Simulation summary

1. silver iron palladium oxide (Ag3FePd3O8) [C2/m]: HSE06 max. abs. magnetic moment per Fe atom (within atomic spheres) 4.01 μB, max. abs. magnetic moment per Pd atom (within atomic spheres) 0.57 μB, max. abs. magnetic moment per O atom (within atomic spheres) 0.20 μB
2. barium bismuth cobalt oxide (Ba2BiCoO5) [Cmc21]: HSE06 max. abs. magnetic moment per Co atom (within atomic spheres) 2.83 μB, max. abs. magnetic moment per O atom (within atomic spheres) 0.26 μB
3. titanium niobium oxide (Ti2NbO6) [P-31m]: HSE06 max. abs. magnetic moment per Ti atom (within atomic spheres) 0.32 μB
4. Ti2O3F [Pmn21]: HSE06 max. abs. magnetic moment per Ti atom (within atomic spheres) 0.49 μB
5. CaTi2O4-type iron(II,III) oxide: HSE06 max. abs. magnetic moment per Fe atom (within atomic spheres) 3.94 μB, max. abs. magnetic moment per O atom (within atomic spheres) 0.23 μB [experiment: Fe3O4 (Fd-3m): ordered moment 4 μB (powder, for Fe, 298 K, A (tetrahedral) site, room temperature uncertain)]
6. C16H18CuO10 [P-1]: HSE06 max. abs. magnetic moment per Cu atom (within atomic spheres) 0.76 μB
7. cesium vanadium chloride (Cs2VCl6) [I4/mmm]: HSE06 max. abs. magnetic moment per V atom (within atomic spheres) 0.95 μB
8. Rb3LiCr2Br9 [P-3m1]: HSE06 max. abs. magnetic moment per Cr atom (within atomic spheres) 3.27 μB
9. MnF4 [I41md]: HSE06 max. abs. magnetic moment per Mn atom (within atomic spheres) 2.43 μB
10. silver fluoride (Ag3F4) [P63/m]: HSE06 max. abs. magnetic moment per Ag atom (within atomic spheres) 0.22 μB, max. abs. magnetic moment per F atom (within atomic spheres) 0.12 μB
11. calcium indium oxide (Ca6In2O) [Fm-3m]: HSE06 max. abs. magnetic moment per In atom (within atomic spheres) 0.11 μB
12. sodium barium palladium fluoride (NaBaPdF6) [C2]: HSE06 max. abs. magnetic moment per Pd atom (within atomic spheres) 0.62 μB, max. abs. magnetic moment per F atom (within atomic spheres) 0.11 μB
13. scheelite holmium chromate: HSE06 (remark: 4f moments left out) max. abs. magnetic moment per Cr atom (within atomic spheres) 0.80 μB
14. schafarzikite-type MnSb2O4: HSE06 max. abs. magnetic moment per Mn atom (within atomic spheres) 4.22 μB [experiment: ordered moment 4.32 μB (for Mn, 5 K, neutron powder diffraction)]
15. calcium rhodium oxide (Ca4RhO6) [R-3c]: HSE06 max. abs. magnetic moment per Rh atom (within atomic spheres) 0.58 μB
16. RbMnPuBr6 [P-31c]: HSE06 max. abs. magnetic moment per Pu atom (within atomic spheres) 4.79 μB, max. abs. magnetic moment per Mn atom (within atomic spheres) 4.57 μB
17. sodium manganese oxide (Na2MnO2) [C2/c]: HSE06 max. abs. magnetic moment per Mn atom (within atomic spheres) 3.97 μB
18. nickel gold fluoride (NiAu2F8) [C2]: HSE06 max. abs. magnetic moment per Ni atom (within atomic spheres) 1.76 μB
19. scandium iridium oxide (ScIrO4) [P21/c]: HSE06 max. abs. magnetic moment per Ir atom (within atomic spheres) 0.81 μB, max. abs. magnetic moment per O atom (within atomic spheres) 0.32 μB
20. Mn(CO3)(SO4) [P21/m]: HSE06 max. abs. magnetic moment per Mn atom (within atomic spheres) 2.81 μB, max. abs. magnetic moment per O atom (within atomic spheres) 0.11 μB
21. rubidium indium molybdenum fluoride (Rb2InMoF6) [Fm-3m]: HSE06 max. abs. magnetic moment per Mo atom (within atomic spheres) 1.74 μB
22. beryllium molybdenum fluoride (BeMoF5) [C2/c]: HSE06 max. abs. magnetic moment per Mo atom (within atomic spheres) 1.76 μB
23. barium calcium copper oxide (Ba2CaCu4O8) [Cmmm]: HSE06 max. abs. magnetic moment per Cu atom (within atomic spheres) 0.56 μB
24. Ni2Mn3Fe(PO4)6 [P1]: HSE06 max. abs. magnetic moment per Fe atom (within atomic spheres) 4.04 μB, max. abs. magnetic moment per Mn atom (within atomic spheres) 3.29 μB, max. abs. magnetic moment per Ni atom (within atomic spheres) 1.76 μB